First-principles data

We ran r²SCAN0 on antiferroelectric orthorhombic sodium niobate (Pbcm, No. 57) (with r2SCAN cell and atomic positions) and found that its calculated smallest direct band-gap energy Eg,dir is 4.94 eV. As measured, it has a smallest direct gap of 4.45 eV (295 K, spectroscopic ellipsometry).
When EuPO4 (P21/c) is calculated with r²SCAN+D4, the calculated smallest direct band-gap energy Eg,dir is 0.40 eV.
We ran r²SCAN on Nb₃Se₅Cl₇ (P2₁/m, No. 11) and found that its calculated smallest direct band-gap energy Eg,dir is 1.37 eV. Measurements on it find a band gap of 1.49 eV (monoclinic, 300 K).
We ran HSEsol on BaV₂O₆·H₂O (P2₁2₁2₁, No. 19) and found that its calculated smallest direct band-gap energy Eg,dir is 4.94 eV.
We ran LC-ωPBE on Rb₃Ta₂AsS₁₁ (Cc, No. 9) (cell and ions relaxed in r2SCAN+rVV10) and found that its calculated smallest direct band-gap energy Eg,dir is 7.79 eV. Measurements on it find an optical gap of 2.21 eV (powder, electronic absorption spectroscopy).
When boron subphosphide (R3̄m, No. 166) (with r2SCAN cell and atomic positions) is calculated with G0W0@HSE06, the calculated smallest direct band-gap energy Eg,dir is 3.84 eV.
We ran PBE+D3 on chalcopyrite copper gallium sulfide (I4̄2d, No. 122) and found that its calculated smallest direct band-gap energy Eg,dir is 0.84 eV. In experiments on it, the band gap is 2.38 eV (chalcopyrite, 298 K).
We ran rVV10 on sulvanite copper niobium sulfide (P4̄3m, No. 215) and found that its calculated smallest direct band-gap energy Eg,dir is 1.99 eV.
When rocksalt barium oxide (Fm3̄m, No. 225) is calculated with revPBE, the calculated smallest direct band-gap energy Eg,dir is 2.27 eV. Experiment gives it a smallest direct gap of 3.98 eV (NaCl type, single crystal, 2 K, direct gap at X point).
We ran HSE on NaBaP₃O₉ (P2₁2₁2₁, No. 19) and found that its calculated smallest direct band-gap energy Eg,dir is 7.38 eV.
We ran r²SCAN0 on alpha-NaFeO2-type KBiSe₂ and found that its calculated smallest direct band-gap energy Eg,dir is 2.94 eV. Measurements on KBiSe2 (alloy, Fm-3m) find a band gap of 0.84 eV (diffuse reflectance).
We ran CAM-B3LYP on lithium iron phosphate (Pnma, No. 62) (DFT+U geometry obtained with the r2SCAN functional) and found that its calculated smallest direct band-gap energy Eg,dir is 7.69 eV.